Calculated properties

formula, symmetry, case, functional, atomic volume [Å^3/atom], lab value
RbAlO2, Fd-3m, -, PET-MAD-S 1.6 (machine-learned potential), 16.1, volume = 15.47 Å³/atom (diffraction)
ordered Sn0.25Si0.75O2, Immm, (010) plane strained biaxially by +3%, DFT (PBE), 9.6, -
InAuPdSn, P3m1, -, DFT (PBEsol), 20.8, -
rock salt ZrN, -, -, revPBE, 12.2, volume = 11.99 Å³/atom (diffraction)
LaGaAl2O6, R3, -, r2SCAN+rVV10, 10.3, -
W3ReS2Se6, Pm, (001) plane strained biaxially by +0.5%, PBE+D3(BJ), 19.1, -
Li4CaN2, I4_1/amd, (001) plane strained biaxially by -1.2%, PBE+D3(BJ), 12.4, -
Nb2Re2Se7Te, Pm, +1.5% biaxial strain in the (001) plane, PBE+D3(BJ), 21.1, -
Nb2Mo2Se5S, Pm, (001) plane strained biaxially by +1.6%, DFT (PBE), 20.0, -
LiTiPt2, Fm-3m, -, DFT (r2SCAN), 14.3, -
CuO, P4_2/mmc, -, DFT (PBE), 11.3, CuO (C2/c): volume = 10.13 Å³/atom (diffraction)
RbAgBr2, P-3m1, -, PET-OMat-S (machine-learned potential), 32.5, -
SrCo2Ge2O8, P1, -, PBE+U, 15.7, -
rock salt TiC, -, under uniaxial strain of -2% in the [001] direction, GFN1-xTB (tight binding), 9.7, unstrained TiC (Fm-3m): volume = 10.13 Å³/atom (diffraction)
AgPt3B, P6/mmm, -, PW91, 15.0, -
Ga5AlN6, P3m1, -1.5% biaxial strain in the (0001) plane, DFT (r2SCAN), 11.0, -
GaAlBN3, P3m1, external pressure of 2.5 GPa, PET-MAD-S 1.6 (machine-learned potential), 9.1, -
GeO, P4/nmm, external pressure of 1 GPa, r2SCAN+rVV10, 13.3, -
In6GaAs7, R3m, -, DFT-LDA, 26.9, -
TiVSi2, R-3m, -, DFT (PBEsol), 15.0, -
GaB3P4, P-43m, P-43m-type ordering, DFT (PBEsol), 13.5, -
In2GaAl4P7, Imm2, -, PET-OMAD-S (machine-learned potential), 21.7, -
GeSi2O6, C222, at 12 GPa, DFT (r2SCAN), 13.3, -
CoNi3Ge2Si2, P4mm, -1.6% uniaxial strain along [001], SevenNet-0 (machine-learned potential), 12.3, -